DFT results

Task: estimate the SevenNet-0+D3(BJ) (machine-learned potential) result for zinc telluride in P6<sub>4</sub>22, #181 ((11-20) biaxial strain, ε = +1.2%).
Answer: volume 25.6 Å³/atom
In experiments on unstrained ZnTe (F-43m), the volume is 28.22 Å³/atom (diffraction).

Q: What does DFT-LDA give for WNbS<sub>3</sub>Se in P3m1, #156?
A: The ΔH<sub>f</sub> is -0.99 eV atom⁻¹.

Q: What does DFT (PBEsol) give for Ca<sub>3</sub>SrN<sub>2</sub>F<sub>2</sub> in R-3m, #166 (remark: doubtful)?
A: The hole effective mass (harmonic mean over directions) is 1.778 m0.

Q: What does SevenNet-l3i5 (machine-learned potential) give for AlIn<sub>4</sub>N<sub>2</sub>P<sub>3</sub> in R3m, #160?
A: The C44 is 24.89 GPa, the Hill-averaged Poisson ratio is 0.333, the Vickers hardness predicted by an empirical model is 4.441 GPa, the v<sub>L</sub> (polycrystal) is 4.900 km s⁻¹, the polycrystalline transverse sound velocity is 2.453 km s⁻¹ and the Debye temperature from elastic constants is 298.7 K.

Task: estimate the MACE-MPA-0 (machine-learned potential) result for Nb<sub>2</sub>ZrHf<sub>3</sub>N<sub>6</sub> in P-6m2, #187.
Answer: C44 145.0 GPa, Hill-averaged Poisson ratio 0.272, v<sub>L</sub> (polycrystal) 6.855 km s⁻¹, polycrystalline transverse sound velocity 3.840 km s⁻¹ and Debye temperature from elastic constants 565.4 K

Q: What does PBEsol+SOC give for PbMn<sub>3</sub> in Fm-3m, #225 (remark: not the ground state)?
A: The net spin moment is 2.69 μB/atom.

Q: What does r2SCAN meta-GGA give for NbNa<sub>2</sub>O<sub>3</sub>F in I4mm, #107?
A: The volume is 13.3 Å³/atom.

Task: estimate the HSE06 hybrid DFT result for Mn<sub>4</sub>CdMgTe<sub>6</sub> in P3m1, #156 (using the MgCdZn<sub>4</sub>Te<sub>6</sub> cell parameters).
Answer: net spin moment 1.67 μB/atom

Q: What does HSE06 hybrid DFT give for Cd<sub>3</sub>SbClI<sub>2</sub> in Pm, #6?
A: The lowest optical-branch frequency at the BZ center (negative for an imaginary mode) is 23.92 cm⁻¹.

Q: What does r²SCAN+rVV10 give for V2MoTe6 in C2/m?
A: The volume is 25.3 Å³/atom.

Q: What does SCAN+rVV10 give for ZnMg<sub>3</sub>O<sub>4</sub> in Pmmm, #47 (at p = 16 GPa)?
A: The calculated band gap E<sub>g</sub> is 4.25 eV.

Task: estimate the HSE06 hybrid DFT result for BiSbV2O8 in P2 (+1.5% biaxial strain in the (100) plane).
Answer: calculated band gap E<sub>g</sub> 3.62 eV